* Cu3 Dy2 Ni1 Si4 [P-4m2]: r2SCAN meta-GGA density 7.47 g/cm³, energy above competing phases 0 meV/atom, states at Fermi level 0.30 per eV per atom
* I1 Sb1 Sr2 [R-3m]: r2SCAN+rVV10 net moment 0.00 μB/atom
* Cd1 Dy1 Ni4 [F-43m]: r2SCAN meta-GGA (remark: 4f levels left out) calculated band gap 0.00 eV
* Ce2Ta3Nb3S12 [P-62m]: r2SCAN meta-GGA density 5.93 g/cm³, energy above competing phases -3 meV/atom, cohesive energy 5.94 eV/atom
* NiTi2O5 [C2/c]: r2SCAN, with HSE06's ε∞ highest vibration at Γ, with the longitudinal shift 897 cm⁻¹, static birefringence 2.20
* TiGeSi [Cmcm]: r2SCAN meta-GGA calculated band gap 0.00 eV
* Cu5 Si3 (11-20) surface [P6_3/mcm]: r2SCAN meta-GGA (remark: perhaps lowered by a distortion) surface energy 0.46 J/m2
* FeCrO3 [R-3]: r2SCAN+U calculated band gap 1.71 eV; vs experiment: FeCrO3 (alloy, R-3c): band gap = 1.67 eV (diffuse reflectance at room temperature)
* O12 Sr4 Ta3 V1 (001) surface [P4/mnc]: r2SCAN meta-GGA work function 2.58 eV
* Ca3InTe4 [Pm-3m], (100) surface: r2SCAN meta-GGA surface energy 0.32 J/m2
* Au1 Ge2 Hf4 Ir9 Sb8 Zr6 (101) surface [Cm]: r2SCAN+rVV10 (remark: may be polar) surface energy 2.04 J/m2
* Ho1 La1 O5 S2 Ti2 [I4mm]: r2SCANh density 5.35 g/cm³
* Ba2 O6 Sn1 W1 (11-20) surface [R-3]: r2SCAN meta-GGA surface energy 0.15 J/m2
* Al6 Be6 C3 S4 Se5 [P-4m2]: r2SCAN meta-GGA shear modulus 68 GPa, Young's modulus 166 GPa
* Ca1 Mg1 Mn2 O4 [Pmn2_1]: HSEsol largest atomic moment 3.96 μB, magnetisation 0.00 T, lead of parallel spins over the best other order -96 meV per magnetic atom
* B1 Pd2 (110) surface [Pnnm]: r2SCAN meta-GGA surface energy 1.46 J/m2